Simulation summary

| crystal | space group | case | measured | theory | remark | result |
|---|---|---|---|---|---|---|
| ST12 silicon | - | - | Si (Fd-3m): volume = 20.02 Å³/atom (300 K, diffraction) | TPSS | - | volume per atom 18 A^3/atom |
| MnGaB | C2/m | - | - | r²SCAN | doubtful | length of lattice vector c 5.671 Å; average nearest-neighbor distance around Ga (CN = 2) 2.200 Å |
| CVMo | P3m1 | (1,1) superlattice | - | HSE | - | near-Fermi-level density of states (DOS, window half-width ≈ 0.4 eV) 0.379 states/eV per atom |
| Sr2H2O2ClBr | P3m1 | - | - | r²SCAN | - | formation energy -2.3 eV per atom |
| CaLaTeSe | P4/mmm | (3,3) superlattice | - | MVS | - | near-Fermi-level density of states (DOS, window half-width ≈ 0.4 eV) 0.384 states/eV per atom |
| Sr2LiAgIn4Sn2 | Aem2 | 2 + 2 superlattice | - | r²SCAN | - | computed bandgap energy 0.0 eV |
| CdPbP2 | I-42d | - | - | GGA-PBEsol | - | formation energy 0.1 eV per atom |
| CrP (chromium monophosphide) | P63/mmc | - | CrP (Pnma): formation enthalpy = -106.7 kJ/mol (298 K, relative to red phosphorus) | RPA@r2SCAN | - | formation energy -0.5 eV per atom |